First-principles data

Formula; Space group; Case; Theory; Result; experiment
rhombohedral Sc₂HfFe₉; #166; V_Fe⁰ (site 2 of 3), pure-element reservoirs, 36-atom supercell; PBEsol; defect formation enthalpy ΔH_f 1.9 eV; -
triclinic Ga₇N₂P₂As₃; #1; N_P⁰ (site 1 of 2), pure-element reservoirs, 28-atom supercell; SevenNet-0 (machine-learned potential); defect formation enthalpy ΔH_f 1.2 eV; -
rhombohedral ZnRhF₆; #148; Mo_Rh, 1 out of 4; PBEsol+DMFT; "largest paramagnetic-state d-shell local moment at long times 0.940 Bohr magnetons; largest instantaneous d-shell magnetic moment 1.329 Bohr magnetons"; -
Li4OBr2; Fmmm; -; HSE06; "lattice constant a 3.902 Å; length of lattice vector c 13.79 Å; density ρ 3.219 g cm⁻³; ⟨d_NN⟩ 2.155 Å; mean interatomic distance between bromine and its 9 nearest neighbouring atoms 2.826 Å"; -
orthorhombic YGa; #63; -; r²SCAN; atomic volume 24 Å³/atom; volume = 23.79 Å³/atom (diffraction)
rhombohedral TaSe₂H; #160; ultrathin sheet, 2-layer-thick film; rev-vdW-DF2; theoretical min. direct gap 2.095 eV; -
A15 V₃Au; -; Lu_Au, x_Lu = 25%; r²SCAN; "lattice constant a 4.882 Å; ⟨d⟩ from the doped site to its 12 NNs 2.774 Å; volume change per atom 2.651 %"; -
YScInN3; Pmmn; (010) surface, 11.8 Å film; HSE06; ionization potential 4.3 eV; -